Simulation summary

## high tridymite (silica), under uniaxial strain of +0.8% in the [0001] direction
non-SCC DFTB (tight binding) results
lowest optical phonon frequency at Γ (imaginary shown as negative): -105.0 cm-1

## cubic cesium lead iodide (CsPbI3) (Pm-3m)
BLYP results
volume per atom: 56.8 Å3/atom
measured: CsPbI3 (Pnma): volume 44.39 Å³/atom (293 K, diffraction)

## chalcopyrite magnesium silicon phosphide (I-42d), under uniaxial strain of +1.6% in the [001] direction
SCAN results
calculated energy gap: 1.73 eV
measured: unstrained MgSiP2 (I-42d): band gap 2.2 eV

## SrPbZr2O6 (Pmm2)
GGA-PBE results
ΔEf: -2.85 eV atom⁻¹

## rhombohedral CrNbCSi (R3m), biaxial ε∥ = -2.4%, (0001) plane
GGA-PBE results
magnetic moment per atom: 0.12 Bohr magnetons per atom

## monoclinic Mg4As2BrCl (P2/m)
PBE+D3 results
remark: doubtful: the cell's symmetry or starting geometry may have kept it from a lower structure
calculated energy gap: 0.66 eV

## t-tellurium, pressurized to 1.5 GPa
PBE+D3(BJ) results
volume per atom: 30.5 Å3/atom
measured: Te (P3121) at ambient pressure: volume 34.00 Å³/atom (diffraction)

## trigonal Mg2Mn4S5Se (P3m1)
revPBE results
remark: doubtful: it includes the strain energy of another functional's geometry
ΔEf: -0.82 eV atom⁻¹

## rhombohedral LiAgTa2O6 (R3)
GW (G0W0 from PBE) results
calculated minimum direct energy gap: 3.777 eV

## trigonal ordered PbGe0.5Sn0.5 (P3m1)
PET-MAD-S 1.6 (machine-learned potential) results
ΔEf: 0.18 eV atom⁻¹

## cubic RbLi2Sb (Fm-3m)
SCAN results
volume per atom: 25.3 Å3/atom

## BaNb2V2O11 (R-3m)
r²SCAN results
calculated band gap on the k-point mesh, which may exceed the true gap (0 if below 0.1 eV): 2.41 eV